Computed values

Crystal	Symmetry	Case	Functional	Remark	Highest zone-center phonon frequency [cm⁻¹]	expt.
rock-salt TiN	Fm-3m	+1.5% biaxial strain in the (001) plane	PET-OMAD-S (machine-learned potential)	without LO-TO splitting	549	-
HgCdTe2	No. 156	-3% uniaxial deformation along [11-20]	LDA	without LO-TO splitting	155	-
fluorite TiO2	-	-	PBE	without LO-TO splitting	561	TiO2 (rutile, P42/mnm): highest zone-centre phonon 826 cm⁻¹ (Raman)
TaLuO4	No. 115	-	PBE	without LO-TO splitting	638	-
RuReV2	No. 225	constrained to the Ta2ReRu lattice	PBE	without LO-TO splitting	167	-
FeZrBa2O6	No. 225	-	MACE-MPA-0 (machine-learned potential)	without LO-TO splitting	624	-
WGe2	I4/mmm	-	CHGNet 0.3.0 (machine-learned potential)	without LO-TO splitting	200	-
HgZnSeTe	No. 25	biaxial ε∥ = +0.5%, (100) plane	SevenNet-0 (machine-learned potential)	without LO-TO splitting	157	-
Sc3InN4	P4/mmm	-	r2SCAN	without LO-TO splitting	630	-
Zn4SSeTe2	P3m1	-	PBE	without LO-TO splitting	291	-
wurtzite GaN	P63mc	-	PET-OMat-S (machine-learned potential)	without LO-TO splitting	669	highest zone-centre phonon 692 cm⁻¹ (300 K, inelastic x-ray scattering)
Cd2AsI	-	2D form, constrained to the Cd2AsBr lattice	PET-OMat-S (machine-learned potential)	without LO-TO splitting	203	-
MoWN2	No. 25	-	MACE-MPA-0 (machine-learned potential)	without LO-TO splitting	631	-
4H-Ge	No. 194	sheared by +3.38% between the [1-100] and [0001] axes	Tersoff (force field)	without LO-TO splitting	337	unstrained Ge (Fd-3m): highest zone-centre phonon 301 cm⁻¹ (Raman spectroscopy)
AlPtCo	No. 216	-	PBEsol	without LO-TO splitting	293	-
ZB GaAs	-	-	WC	without LO-TO splitting	268	highest zone-centre phonon 267.5 cm⁻¹ (zone-centre TO phonon)
MoW2Si6	No. 21	pressurized to 5 GPa	PBEsol	without LO-TO splitting	435	-
L12 PdNi3	No. 221	-	PBEsol	without LO-TO splitting	276	-
GeSiN2O	Cc	+2% uniaxial strain along [010], other dimensions held	PBEsol	without LO-TO splitting	982	-
cubic BaZrO3	Pm-3m	-1.5% biaxial strain in the (001) plane	PBE	without LO-TO splitting	514	unstrained BaZrO3 (cubic perovskite, Pm-3m): highest zone-centre phonon 516 cm⁻¹ (single crystal, infrared reflectivity with Kramers-Kronig analysis)
SnBaCs2Br5Cl	No. 38	-	MACE-MPA-0 (machine-learned potential)	without LO-TO splitting	197	-
Mg2CdZnSe4	Pm	+1% uniaxial strain along [100]	PET-MAD-S 1.6 (machine-learned potential)	without LO-TO splitting	295	-
BN	No. 42	-2% uniaxial deformation along [001]	GFN1-xTB (tight binding)	without LO-TO splitting	1312	unstrained BN (hexagonal, AA' stacking, P63/mmc): highest zone-centre phonon 1367 cm⁻¹ (infrared spectroscopy)
SnHfS4	No. 115	-	MACE-MPA-0 (machine-learned potential)	without LO-TO splitting	302	-